We ran an optimally tuned hybrid with spin-orbit coupling on BaPbHf2S6 (Pmn21) and found that its theoretical band gap is 2.0 eV.
When CaFeO$_{2}$ (P-4m2) is calculated with r2SCAN+rVV10, the largest atom-resolved magnetic moment is 3.23 Bohr magnetons, the saturation magnetization is 0.00 T and the magnetic energy difference ΔE = E$_{other}$ − E$_{FM}$ (lowest-energy other order) is -75 meV per magnetic atom.
We ran r2SCAN+rVV10 on PdTl$_{2}$H$_{4}$ (I4/mmm) and found that its net magnetic moment μ is 0.0 μ_B/atom.
When ScIn$_{4}$P$_{5}$S$_{20}$ (C2) (spin polarisation off) is calculated with r2SCAN+rVV10, the elastic shear modulus is 14 GPa and the E-modulus is 35.7 GPa.
When Li$_{2}$CuH (R-3m) is calculated with r2SCAN meta-GGA, the density is 3.25 g/cc, the energy above the convex hull of competing phases is 78 meV/atom, the E$_{coh}$ per atom is 2.52 eV per atom and the total DOS at the Fermi energy is 0.17 per eV per atom.
When AgGaSnSe4 (I-4) is calculated with r2SCAN meta-GGA, the heat of formation is -0.5 eV per atom.
When Tl2Cu2HfS4 (C2/m) is calculated with HSE06 hybrid DFT, the theoretical smallest direct band-gap energy E$_{g}$,dir is 1.24 eV.
When SrIrB (Cmce) is calculated with r2SCAN meta-GGA, the signed spin polarisation of the current (majority +, minority −) is 0.0 %, the lowest Drude plasma frequency in any crystal direction is 1.28 eV, the ħω_p (largest principal component) is 2.90 eV, the electron mean free path–resistivity product λρ_0 is 37.4 10⁻¹⁶ Ω m², the ρλ along the best axis is 28.3 10⁻¹⁶ Ω m² and the resistivity–mean free path product along the least favorable axis is 100.0 10⁻¹⁶ Ω m².
We ran r2SCAN+rVV10 on Ba$_{3}$Cd$_{2}$Sb$_{4}$ (C2/m) and found that its density is 5.96 g/cc, its energy above the convex hull of competing phases is -11 meV/atom, its E$_{coh}$ per atom is 3.24 eV per atom and its total DOS at the Fermi energy is 0.11 per eV per atom.
In experiments on BP (F-43m), the smallest direct gap is 4.25 eV (film, photo- and electroreflectance). We ran HSE06 hybrid DFT on wurtzite BP and found that its theoretical smallest direct band-gap energy E$_{g}$,dir is 3.62 eV.
When SrCaTi2O6 (R3) is calculated with HSE06 hybrid DFT, the theoretical band gap is 4.1 eV.
When PdCdBi (F-43m) is calculated with r2SCAN meta-GGA, the density is 10.16 g/cc, the energy above the convex hull of competing phases is 26 meV/atom, the E$_{coh}$ per atom is 2.77 eV per atom and the total DOS at the Fermi energy is 0.34 per eV per atom.
When YRh2Zn3 (Pma2) is calculated with DFT (PBEsol), the heat of formation is -0.5 eV per atom.
When In$_{3}$PS$_{2}$ (P3m1) (gap: HSE06, wavelength: 589, thickness: 500) is calculated with PBE with spin-orbit coupling, by independent particles and with the shift to HSE06's gap, at long wavelengths, the n(0) (IPA, with SOC) is 2.86 and the long-wavelength birefringence in the independent-particle approximation with spin-orbit coupling is 0.361.
We ran r2SCAN meta-GGA on Ta2MoH2 (C2) and found that its average volume per atom is 11 Å³/atom.
We ran DFT (PBEsol) on Y$_{3}$As$_{2}$Te (P-3m1) and found that its electron-phonon resistivity at 300 K along the direction of highest conductivity is 14.84 uOhm cm, its ρ$_{max}$/ρ$_{min}$ over crystal directions is 2.72, its ρ$_{ph}$(77 K) from Ziman's resistivity formula is 2.81 uOhm cm, its phonon-limited (1/ρ)(dρ/dT) at T = 300 K is 0.363 % per K, its Drude transport lifetime τ$_{tr}$ at T = 300 K is 21.3 fs and its ħω_p (PBEsol) is 3.49 eV.